1. Gd$_{12}$Fe$_2$In$_3$ [No. 139]: PBE+U atomic volume 28.6 Å3/atom
2. InGaSeTe [No. 69]: PBE atomic volume 29.3 Å3/atom
3. ordered InTe$_{0.5}$S$_{0.5}$ [No. 46], at 2 gigapascals: PBE atomic volume 28.3 Å3/atom
4. ordered In$_{0.5}$Ga$_{0.5}$Te [No. 23], (010)-plane biaxial strain: +2%: PET-OMat-S (machine-learned potential) atomic volume 32.0 Å3/atom
5. wurtzite InAs [No. 186]: optB88-vdW atomic volume 29.5 Å3/atom; vs measured: InAs (F-43m): volume 27.79 Å³/atom (diffraction)
6. MoSnS$_2$Se$_2$ [No. 156]: rev-vdW-DF2 atomic volume 21.8 Å3/atom
7. WS$_2$ [No. 194], -2.4% [11$\bar{2}$0] uniaxial strain: PBE+D3(BJ) atomic volume 17.1 Å3/atom; vs measured: unstrained WS2 (P63/mmc): volume 17.68 Å³/atom (diffraction)
8. HfZrNbN$_3$ [No. 44], (001)-plane biaxial strain: +1.6%: PET-OMAD-S (machine-learned potential) atomic volume 11.4 Å3/atom